Simulation summary

TiMoSi2 in Pmc21 / GGA-PBE / volume 14.5 Å³/atom
CdNi₂O₄ in Fd3̄m, no. 227 / SevenNet-0 (machine-learned potential) / volume 11.6 Å³/atom
MnIrGa2 in P4/mmm, -0.5% uniaxial strain along [100] / GGA-PBEsol / volume 13.4 Å³/atom
ZrNb2IrSi4 in Pm / PET-OMAD-S (machine-learned potential) / volume 15.2 Å³/atom
defect chalcopyrite Al₂HgTe₄ / MACE-MPA-0+D3(BJ) (machine-learned potential) / volume 32.2 Å³/atom
CaCo₁₀Zr in P6/mmm, no. 191 / PET-OMat-S (machine-learned potential) / volume 13.4 Å³/atom
2H-tungsten diselenide, -1.5% uniaxial strain parallel to [0001] / GFN1-xTB (tight binding) / volume 18.6 Å³/atom; vs measured: unstrained WSe2 (P63/mmc): volume 20.26 Å³/atom (diffraction)
FeNiPdPt in Pmmm, no. 47, +1% uniaxial strain parallel to [010] / EAM (force field) / volume 12.9 Å³/atom
calcium diazenide (CaN₂) in I4/mmm, no. 139 / PBE+D3(BJ) / volume 12.5 Å³/atom
aluminum arsenide (AlAs) in Cmcm, no. 63 / GFN1-xTB (tight binding) (remark: doubtful) / volume 16.6 Å³/atom; vs measured: AlAs (F-43m): volume 22.67 Å³/atom (diffraction)
GeSi₇ in R3m, no. 160 / PET-OMAD-S (machine-learned potential) / volume 20.3 Å³/atom
CdI2-type magnesium dichloride, biaxially strained by +1.5% in the (0001) plane / PBEsol+D3(BJ) / volume 21.1 Å³/atom; vs measured: unstrained MgCl2 (P-3m1): volume 22.68 Å³/atom (diffraction)
B2 TiCu in Pm-3m / GGA-PBE / volume 14.7 Å³/atom; vs measured: TiCu (P4/mmm): volume 14.08 Å³/atom (diffraction)
BST50 (BaSrTi₂O₆) in R3m, no. 160 / MACE-MPA-0+D3(BJ) (machine-learned potential) / volume 12.6 Å³/atom
SnO2 in P3221, at 16 GPa / rigid-ion Morse (force field) / volume 11.4 Å³/atom; vs measured: SnO2 (P42/mnm) at ambient pressure: volume 11.92 Å³/atom (diffraction)
AlB3N4 in Pmm2, at 4 GPa / PET-OMAD-S+D3(BJ) (machine-learned potential) / volume 8.9 Å³/atom